Calculated properties

DFT (r2SCAN) gives cryolite-type VNa3F6 a lattice constant a of 5.451 Å, a lattice constant b of 5.726 Å, a lattice constant c of 9.531 Å and a β of the conventional cell of 124.1 °. Measurements on VNa3F6 (P21/c) find a = 5.51, b = 5.725 Å (experimental cell quoted from He et al., on the paper's own axes).
DFT (r2SCAN) gives Pd substituting for Ir in Mo3Ir [Pm-3n] (1 in 8) a lattice constant a of 4.968 Å, a mean distance from the doped site to its 12 nearest neighbours of 2.784 Å and a change in volume per atom of 0.056 %.
r2SCAN+D3(BJ) gives hexagonal ZrSeTe [P63mc] a lattice constant a of 3.892 Å, a lattice constant c of 13.20 Å, a density of 5.712 g/cm³, a mean distance to the nearest neighbour of 2.760 Å and a mean spacing of the layers of 6.600 Å.
DFT (PBEsol) gives a slab model of the (110) surface of RuV (~8 Å thick) a lattice constant a of 2.971 Å, a lattice constant b of 4.201 Å, a mean distance to the nearest neighbour of 2.505 Å and a height between the outermost atoms of 6.425 Å.